First-principles data

With r2SCAN+rVV10, we obtain for SrCa$_{2}$F$_{6}$ (space group P$\bar{6}$, #174) a density of 4.10 g/cm³, an energy above competing phases of 33 meV/atom and a cohesive energy of 5.55 eV/atom.
With G0W0 from r2SCAN, we obtain for KNbO2 (space group P63/mmc) (start: r²SCAN) a least direct gap by G0W0 from r2SCAN of 2.29 eV and an excess of the least direct gap over the band gap by G0W0 from r2SCAN of 0.37 eV.
Calculations on Mg31Zn8RuO40 (space group Cmmm) with DFT-r2SCAN yield a bulk modulus of 174 GPa.
With r2SCAN+D4, we obtain for NbTeI (space group C2/m, #12) an exfoliation energy of 13.6 meV/Å².
With DFT-r2SCAN, we obtain for zirconium monosilicide (space group P2$_{1}$3, #198) a volume of 18.8 Å³/atom. Experiment gives ZrSi (Cmcm) a volume of 17.49 Å³/atom (diffraction).
Calculations on Y$_{11}$W$_{12}$SiO$_{48}$ (space group P1, #1) with r2SCAN+U yield a shear modulus of 57 GPa and a Young's modulus of 146 GPa.
With DFT-r2SCAN, we obtain for Ni$_{10}$Al$_{7}$Bi (space group I4/mmm, #139) a net moment of 0.00 μB/atom.
With DFT-HSE06, we obtain for Cu2ZnSiTe4 (space group I-4) a volume of 26.9 Å³/atom.
With r2SCAN+rVV10, we obtain for La$_{2}$Hf (space group I4/mmm, #139) a volume of 30.5 Å³/atom.
With DFT-r2SCAN, we obtain for Ba$_{3}$InO (space group Pm$\bar{3}$m, #221) a density of 5.38 g/cm³, an energy above competing phases of -24 meV/atom, a cohesive energy of 3.67 eV/atom and a states at Fermi level of 0.68 per eV per atom.
Calculations on Ru$_{2}$Si (space group Pnma, #62) with DFT-r2SCAN yield a shear modulus of 111 GPa and a Young's modulus of 294 GPa.
With the study of adsorption in HSE06+D4 (starting from r2SCAN's structures), we obtain for the CaCu$_{3}$Al$_{2}$ (010) surface (space group Cmmm, #65) an adsorption energy of H by HSE06+D4 of -0.79 eV, an adsorption energy of N by HSE06+D4 of -0.82 eV and an adsorption energy of H less that of N by HSE06+D4 of 0.03 eV.
Calculations on In$_{14}$Ga$_{13}$SbP$_{28}$ (space group R3, #146) (non-spin-polarized) with r2SCANh yield an energy of formation of -0.39 eV/atom.
With DFT-r2SCAN, we obtain for the Hf$_{2}$TiTa$_{5}$Au$_{2}$ (001) surface (space group Pmma, #51) (remark: on (001), O next to Hf, H to Au) a barrier to splitting gaseous H2O in r2SCAN of 0.77 eV, a barrier to splitting adsorbed H2O in r2SCAN of 1.07 eV, a transition-state energy for splitting H2O in r2SCAN of 0.77 eV and an energy of H2O's fragments side by side in r2SCAN of -0.62 eV.
With DFT-HSE06, we obtain for delafossite copper scandium oxide (space group R$\bar{3}$m, #166) a volume of 12.8 Å³/atom. In experiments on it, the volume is 12.75 Å³/atom (diffraction).
With r2SCAN+U, we obtain for Ba$_{9}$Ca$_{3}$La$_{4}$Fe$_{8}$O$_{30}$ (space group P1, #1) an energy of formation of -2.77 eV/atom.
Calculations on Ba$_{2}$ZnN$_{2}$ (space group I4/mmm, #139) with DFT-HSE06 yield a theoretical band gap of 1.28 eV.
With DFT-r2SCAN, we obtain for the RhIr$_{3}$Si$_{2}$ (001) surface (space group P2$_{1}$/m, #11) a surface energy of 2.27 J/m2.
Calculations on gallium vanadate (space group I$\bar{4}$, #82) with r2SCAN+U yield a bulk modulus of 10 GPa.
Calculations on BaPbS2 (space group P21/c) with DFT-HSE06 yield a theoretical least direct gap of 2.16 eV.
With r2SCAN+rVV10, we obtain for Li2Ca6Mg3ZrS12 (space group Cm) a volume of 20.2 Å³/atom.
Calculations on Li$_{4}$Ca$_{3}$Ge$_{2}$N$_{6}$ (space group C2/m, #12) with DFT-r2SCAN yield an energy of formation of -0.83 eV/atom.
With DFT-r2SCAN, we obtain for Mg$_{6}$Ti$_{9}$N$_{16}$ (space group Cmcm, #63) a volume of 9.8 Å³/atom.
Calculations on the (150) surface of CuI (space group Cmcm) with r2SCAN+rVV10 yield a surface energy of 0.14 J/m2.